First-principles data

Formula & Space group & Case & experimental value & Functional & Remark & Result \\
\hline
Ni₇Ge₂Si₂ & #156 & - & - & SevenNet-l3i5 (machine-learned potential) & without LO-TO splitting & highest zone-center phonon frequency 381 cm-1 \\
Lu2ScGa9 & P-3m1 & - & - & PET-MAD-S 1.6 (machine-learned potential) & - & volume 17.6 Å³/atom \\
orthorhombic MgSiN2 & Pna21 & +1.6% biaxial strain in the (001) plane & - & PBEsol+D3 & - & hole mass (harmonic mean over directions) 1.341 m_e \\
Al₄In₄N₅P₃ & #6 & lattice fixed to that of Ga₄Al₄N₅P₃ & - & DFT (PBE) & - & mean distance to the nearest neighbour 1.991 Å; mean distance from the In site to its first shell of neighbours 2.129 Å \\
BSb & - & sheet, +2.4% biaxial strain in its plane & - & revPBE & - & electron affinity 3.95 eV \\
CuPt-ordered GaInSb₂ & #160 & - & - & DFT (PBEsol) & - & formation energy -0.08 eV/atom \\
Ga₃NP₂ & #156 & - & - & DFT (LDA) & without LO-TO splitting & highest zone-center phonon frequency 586 cm-1 \\
Nb₂AsP & #44 & -0.75% [001] uniaxial strain & - & PET-OMat-S (machine-learned potential) & - & volume 17.0 Å³/atom \\
Al₂GaLuO₆ & #146 & - & - & DFT (PBEsol) & - & calculated band gap 3.89 eV \\
ZnHg₃Te₄ & #115 & (001) biaxial strain, ε = -1.2% & - & hybrid DFT (HSE06) & - & calculated band gap 0.23 eV \\
Na₃Cl₂Br & #187 & - & - & PW91 & - & lowest optical phonon at the zone centre (negative if imaginary) 18.96 cm⁻¹ \\
GaIn₃Se₂S₂ & #160 & (0001) biaxial strain, ε = +0.8% & - & rev-vdW-DF2 & - & energy relative to the unstrained cell 0.792 meV/atom; mean in-plane stress, positive in tension 0.639 GPa \\
AlZr₃C₂ MAX phase & - & - & - & revPBE & - & calculated band gap 0.00 eV \\
SiC & P-6m2 & - & - & r2SCAN+D3(BJ) & - & density of states within about 0.2 eV of the Fermi level 0.257 states/eV per atom; mean Fermi velocity 11.44 10⁵ m/s; energy relative to the Imm2 structure 692.7 meV/atom \\
InB₂N₃ & #194 & - & - & rev-vdW-DF2 & - & formation energy 0.31 eV/atom \\
orthorhombic TiLa₂O₅ & - & - & - & DFT (PBEsol) & - & calculated band gap 3.43 eV \\
Ga₄In₂Se₃S₃ & - & sheet & - & r2SCAN+D3(BJ) & doubtful & electron affinity 3.82 eV \\
LuS & #186 & - & LuS (Fm-3m): formation enthalpy -416.6 kJ/mol, or -2.159 eV/atom (powder, 298 K, Knudsen effusion mass spectrometry with Gibbs-Duhem integration) & DFT (PBEsol) & - & formation energy -1.42 eV/atom \\
Li3Co2AgO6 & C2/m & - & - & SevenNet-0 (machine-learned potential) & - & volume 9.7 Å³/atom \\
ZrGeCl6 & P-31m & - & - & rev-vdW-DF2 & - & volume 28.2 Å³/atom \\
NaRbO₈Br₂ & #160 & - & - & PBE+D3(BJ) & - & lattice constant a 5.711 Å; lattice constant c 26.82 Å; density 2.606 g/cm³; mean distance to the nearest neighbour 1.835 Å \\
AgKSiF₆ & #216 & - & - & DFT (PBEsol) & - & mean electronic relative permittivity 2.053; long-wavelength refractive index (mean over directions) 1.433; birefringence (extraordinary less ordinary index) 0.000 \\
SnSiO₄ & #109 & - & - & DFT (PBEsol) & - & formation energy -2.13 eV/atom \\
Ni4AgCuBi2 & Pm & - & - & DFT (PBEsol) & - & volume 15.6 Å³/atom \\
NiCrMo₄P₆ & #12 & - & - & DFT (PBE) & - & largest spin moment on one atom 0.000 μB \\
Cd₂SSe & #156 & - & - & MACE-MPA-0+D3(BJ) (machine-learned potential) & - & volume 27.1 Å³/atom \\
Al₂BaB₂O₇ & #155 & (0001) biaxial strain, ε = -1.5% & - & DFT (PBEsol) & - & mean electron effective mass 0.54 m_e \\
InAg & #166 & - & - & DFT (PBEsol) & - & calculated band gap 0.00 eV \\
HfCdCu₂O₄ & #164 & - & - & DFT (r2SCAN) & - & density of states within about 0.2 eV of the Fermi level 0.358 states/eV per atom; spin polarisation near the Fermi level 16.46 %; largest spin moment on one atom 0.045 μB \\
CuCoTa & #63 & - & - & PET-OMat-S (machine-learned potential) & - & bulk modulus 188 GPa \\
Hg₄SSe₃ & #8 & - & - & DFT (LDA) & - & lowest optical phonon at the zone centre (negative if imaginary) 19.09 cm⁻¹ \\
H₂TeO₄ & #19 & (001) biaxial strain, ε = -1.5% & - & rev-vdW-DF2 & doubtful & hole mass (harmonic mean over directions) 5.343 m_e \\